Simulation summary

- ordered Mg0.25Zn0.75O (space group Pmn21): PBE+D3 calculated band gap 1.19 eV [experimental value: Mg0.25Zn0.75O (alloy, P63mc): band gap = 3.83 eV (film, optical absorption)]
- ordered BiI0.5Br0.5 (space group Cm), sheared by +4.5% between the [100] and [010] axes: HSE06@PBE calculated band gap 0.81 eV [experimental value: BiI0.5Br0.5 (alloy, C2/m): band gap = 0.1 eV (77 K, laser ARPES on cleaved)]
- BaNiO3-type BaTiS3: MS2 calculated band gap 0.00 eV [experimental value: band gap = 0.27 eV (lowest infrared absorption edge)]
- Zr3Cu (space group Pm-3m), ε_[111] = -1%, uniaxial: DFT-PBE calculated band gap 0.00 eV
- LaScSi2O7 (space group C2), (010) plane strained biaxially by +1.6%: DFT-PBEsol calculated band gap 4.47 eV
- YSc4GaN6 (space group Cmmm), (010) plane strained biaxially by -0.8%: DFT-PBEsol (remark: doubtful: the gap is so narrow that the bands may be crossed or inverted) calculated band gap 0.10 eV
- ordered Ge0.25Si0.75 (space group C2/m), at a pressure of 2 GPa: HSE06@PBE calculated band gap 1.03 eV
- ordered Ta0.5Nb0.5C (space group R-3m), at a pressure of 1.5 GPa: DFT-r2SCAN calculated band gap 0.00 eV
- Sb2O5 (space group P21/c), at 5 GPa: HSE06@PBE calculated band gap 2.13 eV [experimental value: Sb2O5 (phase not stated): band gap = 3.0 eV (anodic passive film on the metal)]
- 2H-WSe2 (space group P63/mmc), +2.4% biaxial strain in the (0001) plane: r²SCAN+rVV10 calculated band gap 0.88 eV [experimental value: unstrained WSe2 (2H, P63/mmc): band gap = 1.2 eV (bulk, indirect)]
- ZrV2N3 (space group I4/mmm): optB88-vdW calculated band gap 0.00 eV
- SbScSeTe2, two-dimensional crystal: DFT (LDA) calculated band gap 0.79 eV
- TiSiO4 (space group Cmmm): DFT-HSE06 calculated band gap 2.53 eV
- KYS2 (space group R-3m): DFT-PBEsol calculated band gap 2.17 eV [experimental value: KYS2 (R-3m): band gap = 4.01 eV (doped, band edge in photoluminescence excitation)]
- Ge2SiC (space group P-6m2): PBE0 calculated band gap 0.00 eV
- Ba6PbSnO2 (space group P4/mmm): DFT-PBE calculated band gap 0.00 eV
- B5AlN3Sb3 (space group Pm): DFT (LDA) calculated band gap 0.00 eV
- FeTaO4 (space group F222), ε_[100] = -1.6%, uniaxial: DFT-PBEsol calculated band gap 0.91 eV
- ordered Cd0.75Zn0.25S (space group Cm), ε_[100] = -2.4%, uniaxial: SCAN calculated band gap 1.66 eV
- InTe (space group Pnnm): HSE06@PBE calculated band gap 0.71 eV [experimental value: InTe (tetragonal TlSe-type, I4/mcm): band gap = 0.4 eV (77 K, scanning tunnelling spectroscopy)]
- MgHg2PbS4 (space group P3m1): HSE06@PBE calculated band gap 1.35 eV
- Ba2NaOsO6 (space group Fm-3m): DFT-HSE06 calculated band gap 0.00 eV
- laurite (RuS2), at a pressure of 6 GPa: HSEsol calculated band gap 1.70 eV [experimental value: RuS2 (laurite, Pa-3) at ambient pressure: band gap = 1.4 eV (approximate value)]
- CaMnN2 (space group P63/mmc), ferromagnetic (0001) planes stacked antiferromagnetically: DFT (LDA) (remark: doubtful: the gap is so narrow that the bands may be crossed or inverted) calculated band gap 0.04 eV